{"formula": "Sr2Mg2HfScAu4", "sg": "C222", "case": "on the lattice of Sr2Mg2HfScPt4", "xc": "DFT-PBEsol", "density of states within about 0.2 eV of the Fermi level [states/eV per atom]": 0.942}
{"formula": "TaAu", "sg": "Pmmn", "xc": "DFT-PBEsol", "bulk modulus [GPa]": 217}
{"formula": "Zn3Hg2S2Se3", "sg": "No. 160", "xc": "DFT-PBEsol", "remark": "without LO-TO splitting", "highest zone-center phonon [cm⁻¹]": 311}
{"formula": "Cd2MgS2Te", "sg": "I-4m2", "xc": "SevenNet-l3i5 (machine-learned potential)", "shear modulus (Hill average) [GPa]": 15.14, "Young's modulus (Hill average) [GPa]": 40.89, "elastic constant C11 [GPa]": 69.12, "elastic constant C12 [GPa]": 28.68, "elastic constant C13 [GPa]": 39.58, "elastic constant C33 [GPa]": 57.73}
{"formula": "Ge4Si3C", "sg": "Pm", "case": "-2.4% biaxial strain in the (100) plane", "xc": "DFT (LDA)", "density of states within about 0.2 eV of the Fermi level [states/eV per atom]": 0.140}
{"formula": "Ga2Se2Te", "sg": "I41md", "case": "-2% uniaxial strain along [001]", "observed": "unstrained Ga2Se2Te (I41md): a = 7.261, c = 10.72 Å (diffraction)", "xc": "DFT (r2SCAN)", "lattice constant a [Å]": 7.367, "lattice constant c [Å]": 10.61, "density [g/cm³]": 4.904, "mean distance to the nearest neighbour [Å]": 2.446, "shortest distance from Se to its first shell of neighbours [Å]": 2.414, "longest distance from Se to its first shell of neighbours [Å]": 2.471}
{"formula": "SiTe", "sg": "No. 36", "xc": "HSE06+D3(BJ)", "volume [Å³ per atom]": 26}
{"formula": "IrNaTe2", "sg": "No. 194", "case": "-1.5% biaxial strain in the (0001) plane", "xc": "hybrid DFT (HSE06)", "theoretical smallest direct gap [eV]": 1.504, "energy relative to the unstrained cell [meV/atom]": 5.256, "mean in-plane stress, positive in tension [GPa]": -2.187}
{"formula": "Zn3Ca2S4Se", "sg": "No. 119", "xc": "DFT (r2SCAN)", "theoretical band gap [eV]": 2.5}
{"formula": "AlIn2GaN4", "sg": "No. 65", "case": "on the lattice of ScIn2AlN4", "xc": "B1WC", "theoretical band gap [eV]": 1.4}
{"formula": "AlIn3As2Sb2", "sg": "No. 156", "case": "at 2 GPa", "xc": "DFT (r2SCAN)", "volume [Å³ per atom]": 29}
{"formula": "HgSbP", "sg": "P3m1", "xc": "r²SCAN+D3(BJ)", "lattice constant a [Å]": 3.694, "lattice constant c [Å]": 7.283, "density [g/cm³]": 6.817, "mean distance to the nearest neighbour [Å]": 2.859, "mean distance from Sb to its 3 nearest neighbours [Å]": 2.565}
{"formula": "PNSe", "sg": "No. 24", "xc": "DFT (LDA)", "lowest optical phonon at the zone centre (negative if imaginary) [cm⁻¹]": 52.64, "mean electronic relative permittivity": 6.216, "long-wavelength refractive index (mean over directions)": 2.493}
{"formula": "Fe3WSi2", "sg": "No. 123", "case": "+1.5% uniaxial strain along [100]", "xc": "HSE12", "remark": "without LO-TO splitting", "highest zone-center phonon [cm⁻¹]": 470}
{"formula": "ZrLiNaF6", "sg": "No. 149", "xc": "WC", "volume [Å³ per atom]": 14}
{"formula": "InCdPSe", "sg": "No. 160", "xc": "DFT (r2SCAN)", "bulk modulus [GPa]": 60}